Calculated properties

Pb3Ag3AsP2 [P-6] | WC (remark: doubtful: it includes the strain energy of another functional's geometry) | formation energy 0.09 eV per atom
LiInHf2O6 [Pmm2], at 6 GPa | PBEsol | distance from O to its farthest first-shell neighbor 2.298 Å | volume strain εV -5.849 %
Fe3Co4PtPd4 [Pmm2] | vdW-DF-C09 | DOS near EF (about ±0.4 eV) 0.844 states/eV per atom | degree of spin polarisation around EF -57.19 % | maximum spin magnetic moment on a single atom 2.934 Bohr magnetons
SnBr2 [P42/mnm] | r²SCAN | density 4.217 g cm⁻³ | mean nearest-neighbor separation 2.974 Å | length of lattice vector a 7.050 Å | unit cell dimension c 4.414 Å | average Sn-site bond length (6 nearest neighbors) 2.982 Å [measured: SnBr2 (Pnma): density 4.92 g/cm³]
2H-silicon carbide, biaxially strained by +1.5% in the (0001) plane | EDIP (force field) (remark: without LO-TO splitting) | maximum zone-center phonon frequency (no LO-TO splitting) 1090 cm^-1 [measured: unstrained SiC (3-layer polytype, F-43m): highest zone-centre phonon 795 cm⁻¹ (Raman)]
ordered Sr0.5Ca0.5GaHF4 [I4/mmm], biaxially strained by +2% in the (100) plane | PET-OMat-S (machine-learned potential) | strain energy Es 4.553 meV atom⁻¹ | ⟨σ∥⟩ (tension positive) 2.414 GPa
AlInAs2 [P3m1] | PBEsol | density 5.140 g cm⁻³ | mean nearest-neighbor separation 2.531 Å | length of lattice vector a 4.026 Å | unit cell dimension c 20.14 Å | average distance from the As site to the atoms in its nearest-neighbour shell 2.613 Å
CsRbSnBr2Cl4 [I-4m2], under +1.5% shear between [100] and [001] | PBE (remark: doubtful: the differences between the cells may be largely numerical noise or rounding) | hole conductivity effective mass (directional harmonic mean) 1.574 m₀
TiNb [R-3m] | PBEsol | calculated band-gap energy 0.00 eV
cubic perovskite rubidium copper trifluoride, with the lattice vectors of RbMnF3 | PBE | DOS near EF (about ±0.4 eV) 0.372 states/eV per atom
MoS2 (molybdenum disulphide), two-dimensional crystal, uniaxial Δa/a0 = +3% at fixed transverse dimensions, with a the shortest lattice vector | PW91 (remark: doubtful: the k-points may have missed a band edge, or a crossing of bands) | electron affinity (EA) 4.63 eV
Zr2TiMoN4 [I-4m2], -2% biaxial strain in the (001) plane | r²SCAN | out-of-plane strain ε⊥ for the (001) orientation 0.884 %
HfSi2O6 [C2] | AM05 | Voigt–Reuss–Hill shear modulus 14.29 GPa | Young's modulus (Voigt–Reuss–Hill average) 35.20 GPa
AgCuGa2Se4 [I-4], biaxially strained by -1% in the (001) plane | PET-MAD-S 1.6 (machine-learned potential) | V/N 23.2 Å3/atom
CaFe2O4 (calcium ferrite) [I4_1/amd] | PET-OMat-S (machine-learned potential) (remark: doubtful: it relaxed to a cell whose proportions differ from the given one's by over 8%) | incompressibility 141 GPa [measured: CaFe2O4 (Pnma): bulk modulus 181 GPa (synchrotron powder diffraction in a diamond anvil cell)]
PtZnGa2 [P-3m1] | optB88-vdW | V/N 18.1 Å3/atom
C15 NaPt2 [Fd-3m] | AM05 (remark: doubtful) | DOS near EF (about ±0.2 eV) 0.388 states/eV per atom
Ba2HfTiO6 [Fm-3m] | PBE0 (remark: doubtful: it includes the strain energy of another functional's geometry) | energy relative to the ordered Pmm2 structure 0.446 meV atom⁻¹
B2 ZnTi [Pm-3m] | r²SCAN | incompressibility 126 GPa
Y4CoPt6Ga6 [Im-3m] | PBE | length of lattice vector a 8.485 Å
KNaZn2F6 [Fm-3m], at 3 GPa | PBE+D3(BJ) | calculated direct gap Eg,dir 3.579 eV
Ta2O5 (tantala) [Pmmn], biaxially strained by +1.5% in the (100) plane | PW91 | hole conductivity effective mass (directional harmonic mean) 2.370 m₀
ordered Sn0.5Ge0.25Si0.25O2 [Cmm2], biaxially strained by +1% in the (001) plane | AM05 | hole conductivity effective mass (directional harmonic mean) 1.599 m₀ | strain energy Es 1.957 meV atom⁻¹ | ⟨σ∥⟩ (tension positive) 2.873 GPa
Ti3CrN4 [Pm-3m] | PBE | DOS near EF (about ±0.2 eV) 0.382 states/eV per atom | degree of spin polarisation around EF -6.54 % | maximum spin magnetic moment on a single atom 2.132 Bohr magnetons
anatase titanium dioxide, at 4 GPa | PBEsol | V/N 11.1 Å3/atom [measured: TiO2 (I41/amd) at ambient pressure: volume 11.36 Å³/atom (diffraction)]
Co6Ag [P-3m1] | EAM (force field) (remark: without LO-TO splitting) | maximum zone-center phonon frequency (no LO-TO splitting) 317 cm^-1
LiBGeO4 [I-4], +2.4% biaxial strain in the (001) plane | r²SCAN+D3(BJ) (remark: doubtful) | hole conductivity effective mass (directional harmonic mean) 4.141 m₀
GaAs (gallium arsenide), under +4.5% shear between [110] and [001] | GFN1-xTB (tight binding) | lowest zone-center optical phonon frequency (negative if imaginary) 204.1 cm^-1
Pb3SnTi2O9 [Cmmm], at 1.5 GPa | PBEsol (remark: doubtful) | hole conductivity effective mass (directional harmonic mean) 0.482 m₀
ordered W0.5Mo0.5O3 [P2_1/m], -3% axial strain in the [001] direction | PBE | conduction-band effective mass 0.53 m₀
Bi2O2Se [I4/mmm], +2.4% biaxial strain in the (110) plane | PBEsol | calculated band-gap energy 0.37 eV
Nb5N6 [P6_3/mcm], biaxially strained by +3% in the (0001) plane | r²SCAN | out-of-plane strain ε⊥ for the (0001) orientation -1.772 %